{"formula": "Ga3AlN4", "sg": "P3m1", "case": "+0.5% biaxial strain in the (0001) plane", "experiment": "Ga3AlN4 (alloy, P63mc): band gap = 3.95 eV (film, 106 nm, 300 K, spectroscopic ellipsometry)", "xc": "HSE06@PBE", "computed direct band gap [eV]": 3.806}
{"formula": "Cu2In2S3Se", "sg": "C2", "experiment": "CuInS1.5Se0.5 (alloy, I-42d): band gap = 1.3 eV (film, spray pyrolysis)", "xc": "PBE+D3", "remark": "doubtful: the gap is so narrow that the bands may be crossed or inverted", "computed direct band gap [eV]": 0.037}
{"formula": "TaNO", "sg": "C2/m", "experiment": "smallest direct gap = 2.59 eV (powder, optical)", "xc": "HSE06@PBE", "computed direct band gap [eV]": 3.752}
{"formula": "Cs2 O3 Pb1", "sg": "No. 36", "case": "at 2 GPa", "xc": "HSE06@PBE", "computed direct band gap [eV]": 3.139}
{"formula": "N8 Si3 Zr3", "sg": "No. 174", "xc": "HSE06@PBE", "computed direct band gap [eV]": 3.351}
{"formula": "In6 S3 Se2 Te1", "sg": "No. 8", "xc": "RPBE+D3", "computed direct band gap [eV]": 0.519}
{"formula": "La2 Lu1 O6 Sc1", "sg": "No. 6", "case": "on the lattice of La2YLuO6", "xc": "r2SCANh", "computed direct band gap [eV]": 5.295}
{"formula": "InAl2P3", "sg": "Pmm2", "case": "+2% uniaxial strain along [010]", "xc": "HSE06@PBE", "computed direct band gap [eV]": 2.133}
{"formula": "Ge2 O8 Si1 Zr1", "sg": "No. 5", "case": "-1.5% biaxial strain in the (001) plane", "xc": "HSE06@PBE", "computed direct band gap [eV]": 6.320}
{"formula": "Sn3GeS2Se6", "sg": "P-3m1", "xc": "PBE", "remark": "doubtful: the gap is so narrow that the bands may be crossed or inverted", "computed direct band gap [eV]": 0.475}
{"formula": "Cs1 F6 Hf1 K1", "sg": "No. 156", "xc": "HSE06@PBE", "computed direct band gap [eV]": 9.515}
{"formula": "Ge3 Os2", "sg": "No. 116", "xc": "PBE0@PBE", "computed direct band gap [eV]": 2.017}
{"formula": "phenacite-type Ge₃N₄", "case": "+3.6% uniaxial strain along [1-100], other dimensions held", "xc": "HSE06@PBE", "computed direct band gap [eV]": 3.099}
{"formula": "S3 Se1 Sn2", "sg": "No. 156", "case": "+1% biaxial strain in the (0001) plane, other dimensions held", "xc": "PBE0@PBE", "computed direct band gap [eV]": 2.493}
{"formula": "Al1 O4 Sc1 Zn1", "sg": "No. 160", "case": "-1.2% biaxial strain in the (0001) plane", "xc": "HSE06", "computed direct band gap [eV]": 5.101}
{"formula": "Ga1 N2 Sc1", "sg": "No. 166", "case": "+0.5% biaxial strain in the (0001) plane", "xc": "GLLB-SC", "computed direct band gap [eV]": 3.846}